At the GFN1-xTB (tight binding) level, wurtzite Si0.5Ge0.5 shows a polycrystalline P-wave velocity of 5.919 km/s, an isotropic aggregate VS of 3.250 km/s and an elastic-constant Debye temperature TD of 378.4 K.

According to MACE-MPA-0 (machine-learned potential), Ge2HfO8Zr in P-4m2 has a G_VRH of 57.95 GPa, a Young's modulus (Voigt–Reuss–Hill average) of 155.8 GPa, an elastic constant C11 of 267.0 GPa, an elastic constant C12 of 99.84 GPa, an elastic constant C13 of 130.2 GPa and an elastic constant C33 of 244.7 GPa.

According to DFT (PBEsol), CdZnSc4O8 in F-43m has an elastic constant C44 of 79.13 GPa, an isotropic Poisson ratio (VRH) of 0.320, a polycrystalline P-wave velocity of 7.214 km/s, an isotropic aggregate VS of 3.712 km/s and an elastic-constant Debye temperature TD of 534.9 K.

According to DFT (PBE), AuIn4PdSb4 in C222 has a DOS within ~0.2 eV of EF of 0.458 states/eV per atom.

According to PET-MAD-S 1.6 (machine-learned potential), CaMgS2 in R-3m has an atomic volume of 20.3 Å³/atom.

According to HSE06@PBE, AgLiTa2O6 in Cmmm (at 12 GPa) has a calculated Eg (direct) of 3.184 eV.

At the DFT (PBE) level, TiNbGe2 in Cmmm (-0.5% biaxial strain in the (001) plane) shows a DOS within ~0.2 eV of EF of 0.558 states/eV per atom, an avg. Fermi velocity vF of 4.070 10⁵ m/s, an E_strain of 0.439 meV atom⁻¹ and an average in-plane stress (tensile positive) of -0.835 GPa.

At the DFT (PBEsol) level, Ag2Bi in R-3m (using the Ag2In cell parameters) shows a calculated band gap Eg of 0.00 eV.

According to DFT (PBEsol), HfZrFe2Al2 in P-62m has a net magnetization of 0.01 μB/atom.

At the DFT (r2SCAN) level, C3Si5 in Pm (3 GPa) shows a length of lattice vector a of 4.963 Å, a b-axis lattice constant of 2.744 Å, a c of 6.887 Å, a density of 3.204 g/cc, an average nearest-neighbor distance of 1.841 Å and a distance from silicon to the closest atom in its first coordination shell of 1.836 Å.

At the DFT (PBE) level, C15 Co2Hf in Fd-3m shows a maximum site-projected spin moment of 0.751 μ_B.

According to PBE+SOC, Si2GeC in P3m1 has a density of states at the Fermi energy of 0.262 states/eV per atom and an avg. Fermi velocity vF of 5.208 10⁵ m/s.

At the MS2 level, Ba2LaNbO6 in P4/mmm (remark: doubtful: it includes the strain energy of another functional's geometry) shows an E_f of -2.97 eV/atom.

According to HSE06@PBE, potassium calcium iodide in P4/mbm has a calculated Eg (direct) of 4.538 eV.

At the bond-order (force field) level, zinc blende gallium(III) arsenide ((110) biaxial strain, ε∥ = +1.5%, ε⊥ = 0) shows an E_strain of 5.568 meV atom⁻¹ and an average in-plane stress (tensile positive) of 2.541 GPa.

At the MACE-MPA-0 (machine-learned potential) level, Mn2MoO7Sn in Cm (remark: doubtful: it relaxed to a cell whose proportions differ from the given one's by over 8%) shows a minimum optical phonon frequency ω_min at the Γ point (imaginary modes negative) of 60.18 cm^-1.

At the MACE-MPA-0 (machine-learned potential) level, AgF4Fe in Cmmm (ε_[100] = -1%, uniaxial) shows an E_strain of 0.534 meV atom⁻¹ and a uniaxial stress σ (positive in tension) of -1.113 GPa.

At the rVV10 level, MgS2Sn in P4/nmm shows a calculated Eg (direct) of 1.143 eV.

According to DFT (PBEsol), NdPd2Si2 in I4/mmm (ε_biax = +1.6% in the (001) plane) has a length of lattice vector a of 4.203 Å, a c of 9.885 Å, a density of 7.859 g/cc, an average nearest-neighbor distance of 2.573 Å, a distance from neodymium to the closest atom in its first coordination shell of 3.199 Å and a longest Nd–X distance (X = first-shell neighbor) of 3.244 Å. When unstrained NdPd2Si2 (I4/mmm) is measured, a = 4.203, c = 9.891 Å (powder, diffraction).

At the DFT (PBE) level, C2HfSi in P3m1 (ε_biax = +3% in the (0001) plane) shows an average in-plane stress (tensile positive) of 8.837 GPa.

At the DFT (r2SCAN) level, ordered In0.75Ga0.25S in I-42m (remark: without LO-TO splitting) shows a highest phonon wavenumber at q = 0 (without LO–TO splitting) of 359 cm^-1.

According to DFT (PBE), a nanosheet of ordered SiAs0.5P0.5 (remark: doubtful) has a VBM depth below vacuum of 5.74 eV.

According to DFT (PBEsol), NbO5Ta in P2_1/m (ε_biax = +1.2% in the (001) plane) has an atomic volume of 14.0 Å³/atom.

According to DFT (PBEsol), AgGa3 in Cmmm has an atomic volume of 17.1 Å³/atom.